Boltzmann equation in the hybrid HSE06+D3 predicts that Ge2SiSb3 [C2/m] (temperature: 300) (remark: relaxed again to an a axis 7% shorter than its try's) has an average κL at 300 K (HSE06, BTE) of 7.55 W/m·K, a HSE06 Boltzmann-transport lattice thermal conductivity κl along the poorest-conducting direction at 300 K of 3.52 W/m·K, a ratio of κL along the most conductive direction to that along the least conductive at 300 K (Boltzmann transport, HSE06) of 3.55, a mean frequency-normalised phonon linewidth at 300 K from HSE06 Boltzmann transport of 0.60 % and a fractional contribution of the wave-like channel to κph at T = 300 K (BTE, HSE06 force constants) of 1.00 %.
Boltzmann equation in the hybrid HSE06 gives Sr2FeAlO6 [Fm-3m] (temperature: 300) (remark: without scattering by spins) an average κL at 300 K (HSE06, BTE) of 8.91 W/m·K, a smallest eigenvalue of the HSE06 κl tensor at 300 K of 8.91 W/m·K and a HSE06 anisotropy ratio (max/min) of the lattice thermal conductivity at 300 K of 1.
Boltzmann equation in the hybrid HSE06 predicts that Cu2MoO5 [C2/m] (temperature: 300) (remark: without scattering by spins) has an average κL at 300 K (HSE06, BTE) of 1.59 W/m·K, a HSE06 Boltzmann-transport lattice thermal conductivity κl along the poorest-conducting direction at 300 K of 0.87 W/m·K and a ratio of κL along the most conductive direction to that along the least conductive at 300 K (Boltzmann transport, HSE06) of 3.14.
Experiment gives Sb2Se3 (Pnma) a thermal conductivity of 1 W/(m K) (300 K). Boltzmann equation in the hybrid HSE06+D3 gives Sb2Se3 [P2_1/c] (temperature: 300) (remark: relaxed again to a volume 10% smaller than its try's) an average κL at 300 K (HSE06, BTE) of 1.37 W/m·K, a HSE06 Boltzmann-transport lattice thermal conductivity κl along the poorest-conducting direction at 300 K of 0.80 W/m·K, a ratio of κL along the most conductive direction to that along the least conductive at 300 K (Boltzmann transport, HSE06) of 2.18, a mean frequency-normalised phonon linewidth at 300 K from HSE06 Boltzmann transport of 2.03 % and a fractional contribution of the wave-like channel to κph at T = 300 K (BTE, HSE06 force constants) of 9.25 %.
Boltzmann equation in the hybrid HSE06 predicts that Ba6YMn(BO3)6 [P-1] (temperature: 300) (remark: without scattering by spins) has an average κL at 300 K (HSE06, BTE) of 1.88 W/m·K, a HSE06 Boltzmann-transport lattice thermal conductivity κl along the poorest-conducting direction at 300 K of 1.75 W/m·K and a ratio of κL along the most conductive direction to that along the least conductive at 300 K (Boltzmann transport, HSE06) of 1.19.
Boltzmann equation in the hybrid HSE06 gives HgCdTe2 [R3m] (temperature: 300) an average κL at 300 K (HSE06, BTE) of 1.88 W/m·K, a HSE06 Boltzmann-transport lattice thermal conductivity κl along the poorest-conducting direction at 300 K of 1.71 W/m·K, a ratio of κL along the most conductive direction to that along the least conductive at 300 K (Boltzmann transport, HSE06) of 1.14, a mean frequency-normalised phonon linewidth at 300 K from HSE06 Boltzmann transport of 4.50 % and a fractional contribution of the wave-like channel to κph at T = 300 K (BTE, HSE06 force constants) of 4.00 %.
Boltzmann equation in the hybrid HSE06 gives Li2SiO3 [Cmc2_1] (temperature: 300) an average κL at 300 K (HSE06, BTE) of 11.55 W/m·K, a HSE06 Boltzmann-transport lattice thermal conductivity κl along the poorest-conducting direction at 300 K of 9.64 W/m·K, a ratio of κL along the most conductive direction to that along the least conductive at 300 K (Boltzmann transport, HSE06) of 1.46, a mean frequency-normalised phonon linewidth at 300 K from HSE06 Boltzmann transport of 1.54 % and a fractional contribution of the wave-like channel to κph at T = 300 K (BTE, HSE06 force constants) of 4.22 %.
Boltzmann equation in the hybrid HSE06 predicts that Sr2ZnAsN [P2_1/m] (temperature: 300) has an average κL at 300 K (HSE06, BTE) of 3.43 W/m·K, a HSE06 Boltzmann-transport lattice thermal conductivity κl along the poorest-conducting direction at 300 K of 2.33 W/m·K, a ratio of κL along the most conductive direction to that along the least conductive at 300 K (Boltzmann transport, HSE06) of 2.00, a mean frequency-normalised phonon linewidth at 300 K from HSE06 Boltzmann transport of 1.73 % and a fractional contribution of the wave-like channel to κph at T = 300 K (BTE, HSE06 force constants) of 3.71 %.
Boltzmann equation in the hybrid HSE06 gives PbGeTe2 [Pm] (temperature: 300) an average κL at 300 K (HSE06, BTE) of 1.41 W/m·K, a HSE06 Boltzmann-transport lattice thermal conductivity κl along the poorest-conducting direction at 300 K of 1.00 W/m·K, a ratio of κL along the most conductive direction to that along the least conductive at 300 K (Boltzmann transport, HSE06) of 1.91, a mean frequency-normalised phonon linewidth at 300 K from HSE06 Boltzmann transport of 3.55 % and a fractional contribution of the wave-like channel to κph at T = 300 K (BTE, HSE06 force constants) of 5.53 %.
Boltzmann equation in the hybrid HSE06 predicts that Cu2CdSiSeS3 [Cm] (temperature: 300) has an average κL at 300 K (HSE06, BTE) of 3.94 W/m·K, a HSE06 Boltzmann-transport lattice thermal conductivity κl along the poorest-conducting direction at 300 K of 3.11 W/m·K, a ratio of κL along the most conductive direction to that along the least conductive at 300 K (Boltzmann transport, HSE06) of 1.45 and a mean frequency-normalised phonon linewidth at 300 K from HSE06 Boltzmann transport of 3.40 %.
Boltzmann equation in the hybrid HSE06 gives HgZnSeS [R3m] (temperature: 300) an average κL at 300 K (HSE06, BTE) of 3.39 W/m·K, a HSE06 Boltzmann-transport lattice thermal conductivity κl along the poorest-conducting direction at 300 K of 2.84 W/m·K, a ratio of κL along the most conductive direction to that along the least conductive at 300 K (Boltzmann transport, HSE06) of 1.29, a mean frequency-normalised phonon linewidth at 300 K from HSE06 Boltzmann transport of 3.40 % and a fractional contribution of the wave-like channel to κph at T = 300 K (BTE, HSE06 force constants) of 2.00 %.
Boltzmann equation in the hybrid HSE06 gives GdRhTe [F-43m] (temperature: 300) (remark: without scattering by spins, k-mesh untested) an average κL at 300 K (HSE06, BTE) of 6.02 W/m·K, a HSE06 Boltzmann-transport lattice thermal conductivity κl along the poorest-conducting direction at 300 K of 6.02 W/m·K and a ratio of κL along the most conductive direction to that along the least conductive at 300 K (Boltzmann transport, HSE06) of 1.00.
Boltzmann equation in the hybrid HSE06 predicts that RbZnAuS2 [Cmme] (temperature: 300) has an average κL at 300 K (HSE06, BTE) of 0.72 W/m·K, a HSE06 Boltzmann-transport lattice thermal conductivity κl along the poorest-conducting direction at 300 K of 0.31 W/m·K, a ratio of κL along the most conductive direction to that along the least conductive at 300 K (Boltzmann transport, HSE06) of 3.40, a mean frequency-normalised phonon linewidth at 300 K from HSE06 Boltzmann transport of 6.27 % and a fractional contribution of the wave-like channel to κph at T = 300 K (BTE, HSE06 force constants) of 16.23 %.
Boltzmann equation in the hybrid HSE06 predicts that Ca(N3)2 [Fddd] (temperature: 300) has an average κL at 300 K (HSE06, BTE) of 2.15 W/m·K, a HSE06 Boltzmann-transport lattice thermal conductivity κl along the poorest-conducting direction at 300 K of 1.46 W/m·K, a ratio of κL along the most conductive direction to that along the least conductive at 300 K (Boltzmann transport, HSE06) of 1.75, a mean frequency-normalised phonon linewidth at 300 K from HSE06 Boltzmann transport of 6.20 % and a fractional contribution of the wave-like channel to κph at T = 300 K (BTE, HSE06 force constants) of 28.00 %.
Boltzmann equation in the hybrid HSE06 predicts that CuZn2AlS4 [I-42m] (temperature: 300) has an average κL at 300 K (HSE06, BTE) of 11.08 W/m·K, a HSE06 Boltzmann-transport lattice thermal conductivity κl along the poorest-conducting direction at 300 K of 10.86 W/m·K, a ratio of κL along the most conductive direction to that along the least conductive at 300 K (Boltzmann transport, HSE06) of 1.06, a mean frequency-normalised phonon linewidth at 300 K from HSE06 Boltzmann transport of 2.56 % and a fractional contribution of the wave-like channel to κph at T = 300 K (BTE, HSE06 force constants) of 1.24 %.
Experimentally, AgGaTe2 (I-42d) has a thermal conductivity of 1 W/(m K) (chalcopyrite, 300 K). Boltzmann equation in the hybrid HSE06 gives chalcopyrite AgGaTe2 (temperature: 300) an average κL at 300 K (HSE06, BTE) of 2.07 W/m·K, a HSE06 Boltzmann-transport lattice thermal conductivity κl along the poorest-conducting direction at 300 K of 2.06 W/m·K, a ratio of κL along the most conductive direction to that along the least conductive at 300 K (Boltzmann transport, HSE06) of 1.01, a mean frequency-normalised phonon linewidth at 300 K from HSE06 Boltzmann transport of 2.59 % and a fractional contribution of the wave-like channel to κph at T = 300 K (BTE, HSE06 force constants) of 3.97 %.